First-principles data

CdHg2C3N6 (space group C2/m) / DFT-HSE06 (remark: doubtful: the cell and its end members may not have kept one structure) / mixing energy relative to CdCN₂ and HgCN₂ in the R3̄m structure -0.277 meV per atom
Pt (space group I4/mmm), (110) surface, 7.1 Å film / DFT-PBEsol / DOS within ~0.2 eV of E_F 1.739 states/eV per atom
monoclinic Al₂Ag₂SSe₃ (space group C2), point defect Te_{S}, substituted fraction x = 1/4 / DFT-HSE06 / calculated widest DOS gap near the Fermi level E_F 2.319 eV / calculated energy gap between occupied and unoccupied states 2.319 eV
tetragonal Cd₅S₂Se₃ (space group I4̄m2), neutral point defect V_{S}, 30-atom simulation cell / DFT-r2SCAN / average outward displacement of the defect's nearest neighbors -0.267 angstrom / maximum host-atom displacement Δr_max 0.676 angstrom
monoclinic Pt₄Ta₄SiGe₃ (space group Pm) / optPBE-vdW / DOS within ~0.4 eV of E_F 0.499 states/eV per atom
Rb2CoO3 (space group Cmce), (001) surface, 13.0 Å film / DFT-HSE06 (remark: not the ground state) / largest local magnetic moment (spin contribution) 3.092 Bohr magnetons
trigonal SnPd₆Ca₂ (space group P3̄m1) / TM / DOS within ~0.2 eV of E_F 0.406 states/eV per atom
Sc2Cd (space group Fmmm) / MACE-MPA-0 (machine-learned potential) / volume per atom 23 Å^3/atom
monoclinic SnGe₂SiSe₄S₄ (space group P2) / DFT-r2SCAN / formation energy from the elements -0.4 eV per atom
MnBr2 (space group P63mc) / rev-vdW-DF2 / largest local magnetic moment (spin contribution) 4.404 Bohr magnetons; vs observed: MnBr2 (CdI2 type, P-3m1): ordered moment 5 μB (for Mn)
tetragonal AlCd₂AgTe₄ (space group I4̄2m), point defect Ge_{Al}, substituted fraction x = 1/4 / DFT-HSE06 / calculated widest DOS gap near the Fermi level E_F 0.736 eV / calculated energy gap between occupied and unoccupied states 0.000 eV
hexagonal In₅Sr (space group P6/mmm), neutral point defect Sr_{In} (14-fold site), 36-atom simulation cell / DFT-HSE06 (remark: doubtful) / DOS within ~0.4 eV of E_F 0.484 states/eV per atom
triclinic TiLi₂Cs₂O₄ (space group P1̄) / DFT-r2SCAN / unit cell dimension a 5.795 angstrom / lattice parameter b 5.902 angstrom / unit cell dimension c 9.386 angstrom; vs observed: a = 5.826 Å (powder, Guinier-Simon X-ray diffraction, on the paper's own axes)
monoclinic Ca₂Br₃Cl (space group Pm), point defect Ag_{Ca} (next to 5 Br and 1 Cl), substituted fraction x = 1/8 / DFT-PBEsol / M_tot per cell 1 Bohr magnetons / largest local magnetic moment (spin contribution) 0.304 Bohr magnetons
Zr3Pd5 (space group P4/mmm), (110) surface, 4.9 Å film / DFT-r2SCAN / DOS within ~0.2 eV of E_F 0.779 states/eV per atom
ZrRuNiIn (space group F-43m), Sc substituting for Zr, 1 in 8 / r2SCAN+SOC / substitution energy -0.1 eV